Computed values

We ran SevenNet-0 (machine-learned potential) on TiHf2NbO8 (C2/m) and found that its volume per atom is 12 A^3/atom.
We ran DFT (PBE) on cubic perovskite yttrium orthoaluminate (Pm-3m) and found that its volume per atom is 10 A^3/atom. Measurements on YAlO3 (P63/mmc) find a volume of 12.34 Å³/atom (diffraction).
We ran r²SCAN+D4 on Ga2SeS (P-6m2) and found that its volume per atom is 23 A^3/atom.
When ordered W0.5Mo0.5O2 (Cm) is calculated with CHGNet 0.3.0+D3(BJ) (machine-learned potential), the volume per atom is 13 A^3/atom.
We ran r2SCAN meta-GGA on YTaC2 (R-3m) and found that its volume per atom is 13 A^3/atom.
We ran DFT-LDA on gallium antimonide and found that its volume per atom is 28 A^3/atom.
We ran SevenNet-l3i5 (machine-learned potential) on rutile-type ruthenium dioxide and found that its volume per atom is 11 A^3/atom. In the lab, RuO2 (P42/mnm) shows a volume of 10.46 Å³/atom (diffraction).
We ran rev-vdW-DF2 on BrCl5Ni3 (Cm) and found that its volume per atom is 20 A^3/atom.
When As2Ga6P3Sb (Cm) is calculated with DFT (PBEsol), the volume per atom is 22 A^3/atom.
We ran DFT-LDA on potassium hexafluoronickelate(IV) (Fm-3m) and found that its volume per atom is 13 A^3/atom.
We ran PET-OMAD-S (machine-learned potential) on InAlN2 (Pmn21) and found that its volume per atom is 13 A^3/atom.
We ran PET-OMAD-S (machine-learned potential) on ordered Ta0.5Nb0.5P (C2) and found that its volume per atom is 16 A^3/atom.
We ran DFT (PBE) on Co2GeNiSi (P-6m2) and found that its volume per atom is 12 A^3/atom.
When W2MoSi5Ge (P1) is calculated with DFT (PBE), the volume per atom is 14 A^3/atom.
When O8SbTaY2 (P2) is calculated with DFT (PBE), the volume per atom is 13 A^3/atom.
We ran DFT (PBEsol) on CSiW2 (P-6m2) and found that its volume per atom is 12 A^3/atom.
We ran SevenNet-l3i5 (machine-learned potential) on HfSO5 (Pnma) and found that its volume per atom is 16 A^3/atom.
We ran EAM (force field) on PtCu3 (P2/m) (remark: doubtful: it relaxed to a cell whose proportions differ from the given one's by over 8%) and found that its volume per atom is 12 A^3/atom.
When BiCaFZn (P4/nmm) is calculated with r2SCAN meta-GGA, the volume per atom is 21 A^3/atom.
When IrO4Ti (P21/c) is calculated with DFT (PBEsol), the volume per atom is 10 A^3/atom.
We ran SevenNet-l3i5 (machine-learned potential) on NbO8TaVW (Pm) (remark: doubtful: it relaxed to a cell whose proportions differ from the given one's by over 8%) and found that its volume per atom is 12 A^3/atom.
We ran DFT (PBEsol) on WGe2 (I4/mmm) and found that its volume per atom is 15 A^3/atom.
We ran revPBE on AsB2N (P3m1) and found that its volume per atom is 10 A^3/atom.
When Ti2CO (R-3m) is calculated with MACE-MPA-0 (machine-learned potential), the volume per atom is 10 A^3/atom.
We ran DFT (PBEsol) on Al2GaInP4 (R3m) and found that its volume per atom is 22 A^3/atom.
We ran PET-MAD-S 1.6 (machine-learned potential) on Hf3N8Nb4Zr (P-6m2) and found that its volume per atom is 11 A^3/atom.
We ran r2SCAN meta-GGA on Ag2Au (C2/c) and found that its volume per atom is 17 A^3/atom.
When Br6CsRbSn (F-43m) is calculated with DFT (PBE), the volume per atom is 38 A^3/atom.
When Ge2N4Sn (R3m) is calculated with DFT-LDA, the volume per atom is 11 A^3/atom.
When SnGe2SiO8 (Pm) is calculated with r2SCAN meta-GGA, the volume per atom is 10 A^3/atom.
We ran r2SCAN meta-GGA on C3Si7 (Imm2) and found that its volume per atom is 14 A^3/atom.
We ran PET-OMAD-S (machine-learned potential) on GeSb2SnTe5 (Cm) and found that its volume per atom is 31 A^3/atom.